{"compound": "Ta3SnSe8", "system": "sheet, on the lattice of Ti3SnSe8", "method": "LDA", "density of states within about 0.2 eV of the Fermi level [states/eV per atom]": 0.481}
{"compound": "InNi2Sb", "space_group": "Pmma", "system": "+2% uniaxial strain along [001], other dimensions held", "method": "PET-OMat-S (machine-learned potential)", "energy relative to the unstrained cell [meV/atom]": 2.856, "uniaxial stress, positive in tension [GPa]": 2.591}
{"compound": "Pb2ZrTiO6", "space_group": "Amm2", "method": "GW (G0W0@PBE)", "calculated smallest direct gap [eV]": 2.953}
{"compound": "10H-SZn", "system": "+1.5% biaxial strain in the (10-10) plane", "method": "Stillinger-Weber (force field)", "volume [Å³ per atom]": 20.0, "measured": "unstrained SZn (10-layer polytype, P63mc): volume 19.76 Å³/atom (diffraction)"}
{"compound": "LaFeSi", "space_group": "P4/nmm", "system": "-4.5% uniaxial strain along [001], other dimensions held", "method": "SevenNet-0 (machine-learned potential)", "lowest optical phonon at the zone centre (negative if imaginary) [cm⁻¹]": 70.58}
{"compound": "SnCO4", "space_group": "I-4", "system": "+1.2% biaxial strain in the (001) plane", "method": "PET-OMAD-S (machine-learned potential)", "energy relative to the unstrained cell [meV/atom]": 0.472, "mean in-plane stress, positive in tension [GPa]": 0.548}
{"compound": "AlInPSb", "space_group": "P3m1", "method": "AM05", "remark": "doubtful: the gap is so narrow that the bands may be crossed or inverted", "calculated smallest direct gap [eV]": 0.085}
{"compound": "BiFe2GaPr", "space_group": "I4mm", "method": "SCAN", "remark": "4f moments left out", "density of states within about 0.2 eV of the Fermi level [states/eV per atom]": 0.514, "spin polarisation near the Fermi level [%]": -30.64, "largest spin moment on one atom [μB]": 2.597}
{"compound": "BaSrZr2O6", "space_group": "R3m", "method": "PBEsol", "hole mass (harmonic mean over directions) [m_e]": 1.248}
{"compound": "OSn", "system": "ultrathin sheet, +1.2% uniaxial strain along a shortest lattice vector", "method": "PBE", "lowest optical phonon at the zone centre (negative if imaginary) [cm⁻¹]": 103.0}
{"compound": "Ce2InO2", "space_group": "I4/mmm", "method": "SevenNet-0 (machine-learned potential)", "shear modulus (Hill average) [GPa]": 36.50, "Young's modulus (Hill average) [GPa]": 93.79, "elastic constant C11 [GPa]": 120.3, "elastic constant C12 [GPa]": 54.16, "elastic constant C13 [GPa]": 49.22, "elastic constant C33 [GPa]": 108.9}
{"compound": "PdSe", "space_group": "P4_2/mmc", "method": "PET-OMat-S (machine-learned potential)", "elastic constant C44 [GPa]": 8.95, "Poisson's ratio (Hill average)": 0.420, "longitudinal speed of sound in a polycrystal [km/s]": 3.649, "transverse speed of sound in a polycrystal [km/s]": 1.351, "elastic Debye temperature [K]": 161.6}